First-principles data

## orthorhombic ordered In0.5Ga0.5S0.5Te0.5 (Ima2, #46)
PBEsol results
volume: 25.8 Å³ per atom

## trigonal Ti3VSi2N2 (P-3m1, #164)
r2SCAN results
volume: 12.0 Å³ per atom

## hexagonal NbW2AlC2 (P63/mmc, #194)
PBEsol results
volume: 12.5 Å³ per atom

## orthorhombic KLaAs (Imm2, #44), pressurized to 4 GPa
r2SCAN results
volume: 28.6 Å³ per atom

## trigonal Ca2AsI (P3m1, #156)
LDA results
volume: 31.6 Å³ per atom
measured: Ca2AsI (R-3m): volume 31.10 Å³/atom (diffraction)

## monoclinic Au7Ag2In2 (C2/m, #12)
r2SCAN results
volume: 19.3 Å³ per atom

## tetragonal Tl2MnSnTe4 (I-42m, #121)
PBEsol results
volume: 30.3 Å³ per atom
measured: volume 31.72 Å³/atom (175 K, diffraction)

## fcc Ar (Fm-3m), +0.8% biaxial strain in the (111) plane
LDA results
volume: 30.4 Å³ per atom

## CsCl-type SrO, pressurized to 15 GPa
MACE-MPA-0+D3(BJ) (machine-learned potential) results
volume: 13.5 Å³ per atom
measured: SrO (Fm-3m) at ambient pressure: volume 17.18 Å³/atom (diffraction)

## triclinic NaC9H7O7 (P-1, #2)
PBEsol results
volume: 10.1 Å³ per atom
measured: volume 10.08 Å³/atom (296 K, diffraction)

## trigonal Mg3Cd2BeSe6 (P3m1, #156)
PBEsol results
volume: 25.3 Å³ per atom

## Mg2KAlTe4 (I-42m)
SevenNet-0 (machine-learned potential) results
remark: doubtful: it relaxed to a cell whose proportions differ from the given one's by over 8%
volume: 36.1 Å³ per atom

## cubic CaY2O4 (Fd-3m, #227)
MACE-MPA-0+D3(BJ) (machine-learned potential) results
volume: 15.9 Å³ per atom

## tetragonal scheelite BiVO4 (I41/a, #88), biaxially strained by +0.8% in the (001) plane
HSE06 results
volume: 12.7 Å³ per atom
measured: unstrained BiVO4 (Pbcn): volume 13.44 Å³/atom (diffraction)

## monoclinic Ti3Rh6MnFe2 (C2/m, #12)
PET-OMat-S (machine-learned potential) results
remark: not the ground state
volume: 14.0 Å³ per atom

## HfSi5N8 (I-4)
PBEsol results
volume: 10.6 Å³ per atom